Computed values

1. CdHgZn3S5 in R3m, -1.5% biaxial strain in the (11-20) plane: DFT-PBEsol me* 0.12 m0
2. Ga₄NSb₃ in P-4m2, tetragonal, with the lattice vectors of In₄NSb₃: r2SCAN+D3(BJ) near-Fermi-level density of states (DOS, window half-width ≈ 0.2 eV) 0.214 states/eV per atom
3. ZrSiC₂ in P6₃mc, hexagonal: DFT-HSE06 calculated E_gap 1.22 eV
4. NaBiS2 in R-3m, -1% biaxial strain in the (0001) plane: DFT-PBEsol calculated direct gap Eg,dir 1.589 eV; vs experimental value: NaBiS2 (alloy, Fm-3m): band gap 1.4 eV (nanostructure, optical absorption)
5. Pd₅InAs in P4/mmm, tetragonal, (001) in-plane biaxial strain of +1.5%: PET-MAD-S 1.6 (machine-learned potential) E(ε) − E(0) 4.305 meV/atom, mean biaxial stress (tension positive) 2.734 GPa
6. MgZn₂O₃ in Imm2, orthorhombic, uniaxially strained by -2.4% along [001]: DFT-PBEsol volume per atom 11.8 Å³/atom
7. ErMnSi in Pnma, orthorhombic: DFT-PBE volume per atom 18.0 Å³/atom
8. Ge₈SiC in Imm2, orthorhombic, shear strain of +3.38% between the [100] and [010] directions: DFT (LDA) calculated E_gap 0.00 eV
9. ordered WGe₀.₅Si₁.₅ in Amm2, orthorhombic: PET-OMAD-S (machine-learned potential) volume per atom 13.8 Å³/atom
10. ReFe₃N in Pm-3m, cubic: DFT-PBEsol near-Fermi-level density of states (DOS, window half-width ≈ 0.2 eV) 1.430 states/eV per atom, spin polarization near the Fermi level 47.78 %, maximum local spin moment 1.363 Bohr magnetons
11. Sr₂TaSnO₆ in P4/mmm, tetragonal: RPBE (remark: doubtful: it includes the strain energy of another functional's geometry) formation energy from the elements -2.30 eV per atom
12. CoZrH₃ in Cmcm, orthorhombic, ferromagnetic (001) planes stacked antiferromagnetically: rev-vdW-DF2 calculated density 6.537 g/cm³, mean NN distance 1.741 Å; vs experimental value: CoZrH3 (Cmcm): density 6.5 g/cm³
13. GeC3O8 in C2: DFT-PBEsol me* 0.87 m0
14. Rb2AuAlF6 in Fm-3m: DFT-PBEsol formation energy from the elements -2.58 eV per atom
15. LaCuOSe in P4/nmm, tetragonal, with the lattice vectors of LaCuOTe: DFT-PBE (remark: without LO-TO splitting) highest-frequency Γ mode without LO–TO splitting 392 cm^-1
16. Fe₃Co₂Ni in P4/mmm, tetragonal, uniaxially strained by +2% along [001]: DFT (LDA) maximum local spin moment 2.554 Bohr magnetons, E(ε) − E(0) 0.590 meV/atom, uniaxial stress (tension positive) 0.971 GPa